{"formula": "epsilon-iron monosilicide", "sg": "P213, cubic", "case": "neutral silicon antisite on the iron site, 32-site supercell", "xc": "r2SCAN meta-GGA", "remark": "doubtful: the moment doesn't fit the electron count, so bands are partly filled on this k-mesh", "total spin moment m_s of the cell [Bohr magnetons]": 10.39, "maximum local spin moment [Bohr magnetons]": 1.387}
{"formula": "tetragonal HgNa2O2", "sg": "I4/mmm, tetragonal", "case": "(110) surface plane, film 9.8 angstroms in thickness", "xc": "vdW-DF-cx", "remark": "doubtful: it includes the strain energy of another functional's geometry", "surface energy σ [J m-2]": 0.49}
{"formula": "AlB2-type hafnium diboride", "case": "(11-20) surface plane, film 9.4 angstroms in thickness", "xc": "r²SCAN+rVV10", "remark": "doubtful: it includes the strain energy of another functional's geometry", "surface energy σ [J m-2]": 4.09}
{"formula": "Hf", "sg": "Fm-3m", "case": "neutral Hf vacancy, 27-atom cell", "xc": "GGA-PBE", "average displacement of first-nearest-neighbor atoms away from the defect site [angstrom]": 0.054, "max. displacement of host atoms [angstrom]": 0.054}
{"formula": "trigonal Hf2SSe3", "sg": "P3m1, trigonal", "case": "bromine substituting for sulfur, on 1 of 4 sublattice sites", "xc": "SevenNet-l3i5+D3(BJ) (machine-learned potential)", "ΔE_sub [eV]": 0.10}
{"formula": "RuO2", "case": "(100) film, about 11 Å thick", "xc": "GGA-PBEsol", "lattice constant a [angstrom]": 3.094, "unit-cell parameter b [angstrom]": 4.466, "mean NN distance [angstrom]": 1.917, "thickness d from the bottommost to the topmost atom [angstrom]": 10.88}
{"formula": "rhombohedral rubidium oxide", "sg": "R-3m, rhombohedral", "xc": "GGA-PBE", "formation energy [eV per atom]": -0.92, "experiment": "Rb2O (Fm-3m): formation enthalpy = -339 kJ/mol, or -1.17 eV/atom (298 K)"}
{"formula": "zinc-blende ZnS", "sg": "F-43m, cubic", "xc": "GGA-PBEsol", "average volume per atom [Å^3/atom]": 19.2, "experiment": "volume = 19.84 Å³/atom (diffraction)"}
{"formula": "trigonal NbTaCN", "sg": "P3m1, trigonal", "case": "zirconium substituting for niobium, x_Zr = 11.1%", "xc": "LAK", "density of electronic states g(E) within roughly 0.4 eV on either side of the Fermi level [states/eV per atom]": 0.376}
{"formula": "rhombohedral lithium bismuthate", "sg": "R-3c, rhombohedral", "case": "nitrogen substituting for oxygen, x_N = 8.33%", "xc": "GGA-PBE", "lattice constant a [angstrom]": 5.469, "cell parameter along the c axis [angstrom]": 14.52, "mean dopant-site bond length (CN = 3) [angstrom]": 2.156, "relative change in volume per atom [%]": 0.919}
{"formula": "monoclinic Sn2SSe", "sg": "P21/m, monoclinic", "case": "free-standing 2D crystal, 1L", "xc": "HSE03", "VBM depth below vacuum [eV]": 4.62}
{"formula": "Mg2Zn3O5", "sg": "R3m", "xc": "MACE-MPA-0 (machine-learned potential)", "C44 [GPa]": 38.00}
{"formula": "wurtzite magnesium selenide", "case": "(11-20) surface plane, film 4.2 angstroms in thickness", "xc": "HSE06@PBE", "CBM depth below vacuum [eV]": 3.05}
{"formula": "hexagonal PbPt", "sg": "P63/mmc, hexagonal", "case": "(10-10) surface plane, film 3.7 angstroms in thickness", "xc": "GGA-PBEsol", "surface energy σ [J m-2]": 0.83}
{"formula": "rhombohedral InNaSe2", "sg": "R-3m, rhombohedral", "case": "(11-20) surface plane, film 7.9 angstroms in thickness", "xc": "HSE06@PBE", "VBM depth below vacuum [eV]": 6.02}
{"formula": "eta2-CuAl", "sg": "C2/m, monoclinic", "case": "(100) surface plane, film 18.7 angstroms in thickness", "xc": "r2SCAN meta-GGA", "remark": "doubtful: it includes the strain energy of another functional's geometry", "surface energy σ [J m-2]": 1.52}